## Na3LuF6 (space group Ia-3)
r2SCAN meta-GGA results
volume: 14.6 Å³/atom

## ScWC2 (space group Fd-3m)
r2SCAN meta-GGA results
volume: 11.1 Å³/atom

## Lu2BiO3Cl3 (space group P21/m)
PBE0 results
volume: 20.4 Å³/atom

## Ca2Fe2O5 (space group Pbam)
r²SCAN+U results
volume: 11.9 Å³/atom
expt.: Ca2Fe2O5 (Pnma): volume 12.46 Å³/atom (300 K, diffraction)

## CsNiRhGe2 (space group I-4m2)
r2SCAN meta-GGA results
volume: 23.8 Å³/atom

## AgRhS2 (space group R3m)
r²SCAN+rVV10 results
volume: 17.9 Å³/atom

## BaFeSb2 (space group I4/mmm)
r2SCAN meta-GGA results
volume: 29.6 Å³/atom

## Nb2WRe5N12 (space group P321)
DFT (PBEsol) results
volume: 11.2 Å³/atom

## KW7Si6N18 (space group C2/m)
r2SCAN meta-GGA results
volume: 11.6 Å³/atom

## TaAlB4 (space group Immm)
r2SCAN meta-GGA results
volume: 8.9 Å³/atom

## La7Cu6RhO21 (space group P-1)
r2SCAN meta-GGA results
volume: 11.7 Å³/atom

## sodalite-type Ca4Al6O13
r²SCAN+rVV10 results
volume: 14.7 Å³/atom
expt.: volume 15.12 Å³/atom (diffraction)

## SrPb5Be24Hf6O42 (space group P31m)
r2SCAN meta-GGA results
volume: 9.4 Å³/atom

## MnAuHg (space group P4mm)
r2SCAN meta-GGA results
volume: 18.6 Å³/atom

## AlAsO4 (space group P21/c)
r²SCAN+rVV10 results
volume: 8.9 Å³/atom
expt.: AlAsO4 (P3121): volume 13.61 Å³/atom (173 K, diffraction)

## DyYGaAlO6 (space group P-1)
r2SCAN meta-GGA results
volume: 10.6 Å³/atom

## NiSeO4 (space group Cmcm)
r²SCAN+U+rVV10 results
volume: 11.5 Å³/atom
expt.: volume 11.58 Å³/atom (diffraction)

## AgBi2Te4 (space group C2/m)
r²SCAN+rVV10 results
volume: 31.5 Å³/atom

## Ag2MgCdI6 (space group R3)
HSE06 hybrid DFT results
volume: 38.1 Å³/atom

## TlPbF3 (space group Pnma)
HSE06 hybrid DFT results
volume: 21.1 Å³/atom

## Cu3Zn4 (space group I-43m)
r2SCAN meta-GGA results
volume: 13.4 Å³/atom

## Mg12Zn3InSe16 (space group R3m)
r2SCAN meta-GGA results
volume: 25.9 Å³/atom

## LiAgSiS3 (space group C2221)
r2SCAN meta-GGA results
volume: 20.5 Å³/atom

## Tl2CdTiTe4 (space group I-42m)
r²SCAN+rVV10 results
volume: 32.1 Å³/atom